Simulation summary

InScO₃ (space group P2/m)
functional: SevenNet-0 (machine-learned potential)
bulk modulus K: 130 GPa

Y₂Sc₅GaN₈ (space group P4/mmm), +2% isotropic strain within the (001) plane
functional: DFT-r2SCAN
remark: without LO-TO splitting
highest optical phonon frequency at Γ: 676 cm-1

cubic perovskite BaNbO₃ (space group Pm3̄m)
functional: DFT (LDA)
E_form: -3.19 eV per atom

MnZnO₂ (space group Pmc2₁)
functional: SCAN
remark: doubtful
mean density of states in a window of roughly ±0.2 eV centred on EF: 0.020 states/eV per atom

Te₃MoO₁₂ (space group R3̄), -0.5% isotropic strain within the (0001) plane
functional: optB88-vdW
remark: doubtful
hole eff. mass (directional harmonic avg.): 2.072 m_0

AlN (space group F-43m)
functional: GW (G₀W₀@LDA)
calculated Eg^dir: 5.773 eV
lab value: AlN (F-43m): smallest direct gap = 5.93 eV (film, spectroscopic ellipsometry)

NbTaN₂ (space group P3̄m1)
functional: DFT-PBEsol
E_form: -1.19 eV per atom

breithauptite (NiSb) (space group P63/mmc), +1% uniaxial strain along [0001]
functional: DFT (LDA)
lowest optical-branch frequency at the BZ center (negative for an imaginary mode): 138.9 cm-1